Simulation summary

Compound	Space group	System	lab value	Method	Result
MgBi2O6	C2/m	-	-	r2SCAN meta-GGA	absorption edge at α = 10 μm⁻¹ 1.994 eV; reflectivity at 589 nm 20.36 %; absorption index k at 589 nm 0.524; 193 nm refractive index 1.808
carbon tetrabromide	I-42m	-	CBr4 (monoclinic, C2/c): refractive index = 1.713 (at 589 nm, middle principal value)	evGW@r2SCAN	absorption edge at α = 10 μm⁻¹ 7.436 eV; reflectivity at 589 nm 6.677 %; 589 nm refractive index 1.697; absorption index k at 589 nm 0.000; 193 nm refractive index 1.913; absorption index k at 193 nm 0.000
Pd2SnS6	C2/m	-	-	r2SCAN meta-GGA	absorption edge at α = 10 μm⁻¹ 1.239 eV; reflectivity at 589 nm 50.15 %; 589 nm refractive index 4.196; absorption index k at 589 nm 2.582; 193 nm refractive index 2.017; absorption index k at 193 nm 1.224
ZnSiP2	Pna21	+1.5% uniaxial strain along [100], other dimensions held	unstrained ZnSiP2 (I-42d): refractive index = 3.06 (at 900 nm, in the basal plane, 300 K)	HSE06 hybrid DFT	absorption edge at α = 10 μm⁻¹ 3.424 eV; reflectivity at 589 nm 26.57 %; 589 nm refractive index 3.128; absorption index k at 589 nm 0.000; 193 nm refractive index 2.221; absorption index k at 193 nm 2.651
ordered Cs0.5K0.5GeSb	P3m1	fixed CsKGe2As2 cell	-	LAK	absorption edge at α = 10 μm⁻¹ 2.089 eV; reflectivity at 589 nm 36.45 %; 589 nm refractive index 3.984; absorption index k at 589 nm 0.485; 193 nm refractive index 1.018; absorption index k at 193 nm 2.012
ordered Mg0.25Cd0.5Hg0.25S	I-42m	+1.6% strain along the [100] axis, no transverse cell relaxation	-	PBE0-1/3	absorption edge at α = 10 μm⁻¹ 3.947 eV; reflectivity at 589 nm 14.25 %; 589 nm refractive index 2.212; absorption index k at 589 nm 0.000; 193 nm refractive index 2.356; absorption index k at 193 nm 0.695
SiC2N4	Pn-3m	biaxially strained by +3.6% in the (111) plane	-	r2SCAN+rVV10	absorption edge at α = 10 μm⁻¹ 4.843 eV; reflectivity at 589 nm 7.047 %; 589 nm refractive index 1.723; absorption index k at 589 nm 0.000; 193 nm refractive index 1.708; absorption index k at 193 nm 1.248
LiAgCrO4	I-4	+3.6% uniaxial deformation along [001]	-	WC	absorption edge at α = 10 μm⁻¹ 2.192 eV; reflectivity at 589 nm 24.86 %; 589 nm refractive index 2.961; absorption index k at 589 nm 0.273; 193 nm refractive index 2.048; absorption index k at 193 nm 0.842
magnesium molybdate	P4/nbm	-	MgMoO4 (C2/m): refractive index = 1.83 (powder, at 589 nm, middle principal value, grain immersion in white light)	r2SCAN meta-GGA	absorption edge at α = 10 μm⁻¹ 3.451 eV; reflectivity at 589 nm 18.59 %; 589 nm refractive index 2.516; absorption index k at 589 nm 0.000; 193 nm refractive index 2.247; absorption index k at 193 nm 0.903
In2Ge2O5	P-3m1	-	-	SG4	absorption edge at α = 10 μm⁻¹ 1.528 eV; reflectivity at 589 nm 29.67 %; 589 nm refractive index 3.239; absorption index k at 589 nm 0.674; 193 nm refractive index 1.545; absorption index k at 193 nm 1.392
SrCuSeF	P4/nmm	biaxially strained by -0.75% in the (001) plane	-	MS2	absorption edge at α = 10 μm⁻¹ 2.882 eV; reflectivity at 589 nm 21.67 %; 589 nm refractive index 2.734; absorption index k at 589 nm 0.136; 193 nm refractive index 2.773; absorption index k at 193 nm 1.767
scrutinyite-type tin dioxide	-	biaxially strained by -1.5% in the (100) plane	unstrained SnO2 (tetragonal, P42/mnm): refractive index = 1.997 (293 K)	SOGGA	absorption edge at α = 10 μm⁻¹ 3.530 eV; reflectivity at 589 nm 15.50 %; 589 nm refractive index 2.288; absorption index k at 589 nm 0.140; 193 nm refractive index 2.192; absorption index k at 193 nm 0.729
Pb2Li2STeF2	P4mm	-	-	HSE06 hybrid DFT	absorption edge at α = 10 μm⁻¹ 3.403 eV; reflectivity at 589 nm 21.69 %; 589 nm refractive index 2.744; absorption index k at 589 nm 0.004; 193 nm refractive index 1.791; absorption index k at 193 nm 1.987
β-silver aluminate	-	-	-	HSE06 hybrid DFT	absorption edge at α = 10 μm⁻¹ 5.006 eV; reflectivity at 589 nm 9.358 %; 589 nm refractive index 1.881; absorption index k at 589 nm 0.000; 193 nm refractive index 2.102; absorption index k at 193 nm 0.478
K2AuCuTe2	C2/m	-	-	PBE0-1/3	absorption edge at α = 10 μm⁻¹ 3.534 eV; reflectivity at 589 nm 15.81 %; 589 nm refractive index 2.320; absorption index k at 589 nm 0.000; 193 nm refractive index 2.006; absorption index k at 193 nm 1.356
barium hexafluorozirconate	Fm-3m	biaxially strained by -1.5% in the (110) plane	-	DFT (PBEsol)	absorption edge at α = 10 μm⁻¹ 7.466 eV; reflectivity at 589 nm 3.247 %; 589 nm refractive index 1.440; absorption index k at 589 nm 0.000; 193 nm refractive index 1.663; absorption index k at 193 nm 0.000